DFT results

compound & symmetry & functional & remark & volume [Å^3/atom] & experiment \\
\hline
I$_2$KTl & R$\bar{3}$m, no. 166 & PBEsol & - & 42 & - \\
B20 AlPd & - & PBEsol & - & 14 & - \\
Ag$_6$Cu$_2$Pd & Immm, no. 71 & EAM (force field) & - & 16 & - \\
SrIr4In6 & I-42m & PET-OMat-S (machine-learned potential) & - & 23 & - \\
Fe$_2$Ga$_{10}$HfTa & I4/mmm, no. 139 & PET-OMat-S (machine-learned potential) & - & 16 & - \\
Al$_6$BaPt & P4/mmm, no. 123 & PET-MAD-S 1.6 (machine-learned potential) & - & 21 & - \\
FeMnNi$_7$Pt$_2$ & Cm, no. 8 & PBEsol & - & 12 & - \\
Ti3CoPd2 & P4/mmm & PBEsol & - & 14 & - \\
Ag$_3$Cu$_2$Rh$_4$ & Immm, no. 71 & r2SCAN & - & 14 & - \\
SeZr & Cmcm, no. 63 & vdW-DF-cx & - & 20 & - \\
Co3NiMn4 & Im-3m & PBEsol & - & 11 & - \\
LaCo2Pt2Si & Cmmm & MACE-MPA-0 (machine-learned potential) & - & 16 & - \\
MgCdZn3Te5 & Imm2 & PET-MAD-S 1.6 (machine-learned potential) & - & 31 & - \\
Ag$_4$CaSr & C2, no. 5 & PBEsol & - & 23 & - \\
PdPt2Si2 & P4/mbm & PET-OMat-S (machine-learned potential) & - & 15 & - \\
Be8HfZr3 & Fmmm & r2SCAN & - & 13 & - \\
NaBaSr3Ta3O12 & R-3m & r2SCAN & - & 14 & - \\
NiSnY & P$\bar{6}$2m, no. 189 & PBEsol & - & 19 & NiSnY (Pnma): volume 20.23 Å³/atom (diffraction) \\
GaBNP & P3m1 & HSE06 & - & 12 & - \\
K2Hg2AsSb & P3m1 & PBEsol & - & 32 & - \\
Co$_4$FeSi$_3$ & Cmmm, no. 65 & LDA & doubtful & 10 & - \\
CaO$_{12}$Sr$_3$Zr$_4$ & Pm, no. 6 & rigid-ion Morse (force field) & - & 14 & - \\
Ag$_3$K$_2$O$_6$Rb & P2/m, no. 10 & SevenNet-l3i5 (machine-learned potential) & - & 18 & - \\
Fe$_3$RhTi$_4$ & P4/mmm, no. 123 & r2SCAN & doubtful & 14 & - \\
Al$_3$GaPSb$_3$ & Pm, no. 6 & PET-OMat-S (machine-learned potential) & - & 28 & - \\
CaGeMg & P4/nmm, no. 129 & SevenNet-0 (machine-learned potential) & - & 24 & - \\
BPt$_2$ & Fddd, no. 70 & r2SCAN & - & 13 & - \\
HgCN2 & C2/m & PBEsol & - & 14 & HgCN2 (P21/c): volume 15.25 Å³/atom (diffraction) \\
Mo2C & I4/mcm & r2SCAN & - & 12 & - \\
Zr2GaN & R-3m & PBEsol & - & 16 & - \\
AcCsTe$_2$ & Cmcm, no. 63 & PBEsol & - & 44 & - \\
Mg$_3$SSnTe$_3$ & Cm, no. 8 & PET-MAD-S 1.6 (machine-learned potential) & - & 26 & - \\